Calculations on BiCs<sub>3</sub> in Fm-3m, No. 225 (pressurized to 2 GPa) with SevenNet-l3i5 (machine-learned potential) yield a mean atomic volume of 45.7 Å³ per atom.
Calculations on Al<sub>3</sub>LuO<sub>6</sub> in R3, No. 146 (+1.5% (11-20) biaxial strain) with DFT (PBE) yield a mean atomic volume of 10.1 Å³ per atom.
With DFT (PBEsol), we obtain for CoMgO<sub>2</sub> in Pmc2<sub>1</sub>, No. 26 (-0.75% (001) biaxial strain) a mean atomic volume of 11.5 Å³ per atom.
With GFN1-xTB (tight binding), we obtain for alpha-Sn in Fd-3m, No. 227 a mean atomic volume of 34.4 Å³ per atom. In experiments on Sn (Fd-3m), the volume is 34.19 Å³/atom (diffraction).